According to SevenNet-0 (machine-learned potential), YAlS3 [Imma] has a lowest zone-center optical phonon frequency (negative if imaginary) of -93.93 1/cm.
According to GGA-PBEsol, CaZnO2 [Cmmm, #65] has a lowest zone-center optical phonon frequency (negative if imaginary) of 63.47 1/cm, a ⟨ε∞⟩ of 3.808 and a directionally averaged long-wavelength refractive index of 1.952.
According to GFN1-xTB (tight binding), SnSi5 [P3m1, #156] has a lowest zone-center optical phonon frequency (negative if imaginary) of 51.33 1/cm.
According to MACE-MPA-0 (machine-learned potential), Fe6PtNi [P4/mmm, #123] has a lowest zone-center optical phonon frequency (negative if imaginary) of 108.8 1/cm.
At the PET-OMat-S (machine-learned potential) level, ordered Ta0.5Nb0.5W [C2/m, #12] shows a lowest zone-center optical phonon frequency (negative if imaginary) of 128.3 1/cm.
At the GGA-PBEsol level, TaAl [P4/mmm, #123] shows a lowest zone-center optical phonon frequency (negative if imaginary) of 218.1 1/cm.
At the SevenNet-l3i5+D3(BJ) (machine-learned potential) level, Sc2HfGeO7 [Cmc21, #36] shows a lowest zone-center optical phonon frequency (negative if imaginary) of -81.05 1/cm.
According to GGA-PBE, InGaO3 [R3c, #161] has a lowest zone-center optical phonon frequency (negative if imaginary) of 127.5 1/cm and a ⟨ε∞⟩ of 4.911.
At the GFN1-xTB (tight binding) level, a 2D sheet of MoSe2 (uniaxially strained in-plane by -2.4%, normal to a shortest lattice vector) shows a lowest zone-center optical phonon frequency (negative if imaginary) of 139.8 1/cm.
At the GGA-PBEsol level, InAlPAs [Pmm2, #25] (+3% shear, axes [100] and [001]) shows a lowest zone-center optical phonon frequency (negative if imaginary) of 76.51 1/cm.
At the GGA-PBEsol level, fluorite CdF2 [Fm-3m] (on the lattice of CaF2) shows a lowest zone-center optical phonon frequency (negative if imaginary) of 211.7 1/cm, a ⟨ε∞⟩ of 2.872, a directionally averaged long-wavelength refractive index of 1.695 and a birefringence (ne − no) of 0.000. In the lab, unstrained CdF2 (C1 (fluorite), Fm-3m) shows a refractive index of 1.56 (at 589 nm). In the lab, unstrained CdF2 (Fm-3m) shows an electronic permittivity of 2.4.
At the PET-OMat-S (machine-learned potential) level, InGaPSb [P3m1, #156] shows a lowest zone-center optical phonon frequency (negative if imaginary) of 38.74 1/cm.